Task: estimate the LDA result for a freestanding sheet of SnSeTe (on the lattice of WSeTe).
Answer: calculated band gap 0.00 eV

Q: What does rev-vdW-DF2 give for GaB7N4As4 [No. 25] (on the lattice of GaB7N4P4)?
A: The calculated band gap is 0.00 eV.

Task: estimate the B3LYP result for Sc2TaVO8 [No. 82].
Answer: calculated band gap 4.28 eV

Task: estimate the GGA-PBE result for heazlewoodite-type Ni3Se2 (-1.5% biaxial strain in the (0001) plane, other dimensions held).
Answer: calculated band gap 0.00 eV

Q: What does HSE06@PBE give for α-BeSO4 (at 8 GPa)?
A: The calculated band gap is 9.45 eV.

Q: What does HSE06@PBE give for Zn6WTeN8 [No. 6]?
A: The calculated band gap is 2.52 eV.

Task: estimate the r²SCAN result for Mn2SSe [No. 187] (remark: doubtful: the result may owe much to the strain of another method's geometry).
Answer: calculated band gap 0.21 eV

Task: estimate the HSE result for hexagonal LaCl3 [No. 176].
Answer: calculated band gap 5.68 eV
When it is measured, the band gap is 7.0 eV.

Task: estimate the LAK result for Mg4S2SeTe [No. 65].
Answer: calculated band gap 1.63 eV

Task: estimate the GGA-PBE result for Cd2SSe [No. 160] (+1.5% biaxial strain in the (0001) plane, other dimensions held).
Answer: calculated band gap 0.53 eV

Q: What does PBE0@PBE give for SiGeO4 [No. 109]?
A: The calculated band gap is 5.88 eV.

Task: estimate the HSE06@PBE result for Ge4SSe3 [Pm].
Answer: calculated band gap 1.27 eV
Measurements on GeS0.25Se0.75 (alloy, Pnma) find a band gap of 1.27 eV (nanostructure, diffuse reflectance).